Computed values

Calculations on Rb6Al3H4F11 (P-42m) with r²SCAN yield a depth of the in-gap state of the self-trapped hole of 3.74 eV and a self-trapping energy of the hole polaron of 1.52 eV.
Calculations on the Zn3HgO4 (110) surface (Pmn2_1, no. 31) with r²SCAN yield a surface formation energy of 0.87 J/m2.
With r²SCAN, we obtain for the Nb4Hf4Sr2Ba4O19 (001) surface (I4/mmm, no. 139) a workfunction of 1.14 eV.
With r²SCAN, we obtain for the (110) surface of HfOSe (P213) a surface formation energy of 0.77 J/m2.
With r²SCAN, we obtain for Mn2Nd2O7 (Fd-3m, no. 227) (remark: 4f moments left out) a total magnetic moment per atom of 0.55 μ_B/atom.
With HSE06+D3, we obtain for In2SrSiSeS5 (P3_1, no. 144) an atomic volume of 23.6 Å3/atom.
With r2SCAN+rVV10, we obtain for RhPr3Te4 (P3_2, no. 145) a formation energy of -1.59 eV per atom.
With r²SCAN, we obtain for Mg2CaAsP (P2_1/c, no. 14) a mass per unit volume of 2.89 g/cm^3, an energy above the convex hull of competing phases of 3 meV/atom and a crystal binding energy relative to isolated atoms of 3.50 eV per atom.
Calculations on Tc3Zr4BaSb (P4/nmm, no. 129) with r²SCAN yield a surface energy γ of the lowest-energy face in its most stable termination of 0.22 J/m2 and a work function of the most stable termination of the lowest-energy surface of 1.90 eV.
With r²SCAN, we obtain for VBeLiO4 (I-4, no. 82) a mass per unit volume of 2.82 g/cm^3, an energy above the convex hull of competing phases of 25 meV/atom and a crystal binding energy relative to isolated atoms of 5.70 eV per atom.
With r²SCAN, we obtain for Na3Si2B6 (P-3m1, no. 164) a mass per unit volume of 2.14 g/cm^3, an energy above the convex hull of competing phases of 27 meV/atom and a crystal binding energy relative to isolated atoms of 4.63 eV per atom.
Calculations on KCuZrTeSe2 (Pnma) with r²SCAN yield an atomic volume of 26.9 Å3/atom.
With r²SCAN, we obtain for Zr2ScN4 (I-42d, no. 122) an atomic volume of 10.9 Å3/atom.
With the study of doping limits (r2SCAN, against HSE06's band edges), we obtain for Al14Sr12O33 (P1, no. 1) a p-type pinning level E_pin − E_VBM of 2.02 eV and an E_CBM − E_pin for n-type doping of -0.72 eV.
Calculations on Pd3NiSr4B4N4 (Pccm, no. 49) with r²SCAN yield a surface energy γ of the lowest-energy face in its most stable termination of 0.62 J/m2 and a work function of the most stable termination of the lowest-energy surface of 1.32 eV.
Calculations on hexagonal La2O3 (P-3m1) with r2SCAN+rVV10 yield a total magnetic moment per atom of 0.00 μ_B/atom.
With r²SCAN, we obtain for GeTe (P4_2/ncm, no. 138) an atomic volume of 30.4 Å3/atom. In the lab, GeTe (Fm-3m) shows a volume of 26.81 Å³/atom (diffraction).
Calculations on the V2Hf2Si3 (100) surface (P2_1/c, no. 14) with r²SCAN yield a surface formation energy of 2.26 J/m2.
With r²SCAN, we obtain for La4O5Te (P-3m1, no. 164) an atomic volume of 19.3 Å3/atom.
Calculations on AlIn4Nb2 (P4/mbm, no. 127) with r²SCAN yield a G of 68 GPa and an E of 168 GPa.
With r²SCAN, we obtain for dolomite-type SrSnB2O6 a compression modulus of 118 GPa.
With GGA-PBEsol, we obtain for ThPd6LaS8 (Pm-3, no. 200) a formation energy of -1.05 eV per atom.
Calculations on CdMg4S5 (C2/m, no. 12) with r2SCAN+rVV10 yield a formation energy of -1.50 eV per atom.
With HSEsol, we obtain for MgSe (P63/mmc) (remark: without LO-TO splitting) a highest optical phonon frequency at Γ of 275 cm⁻¹.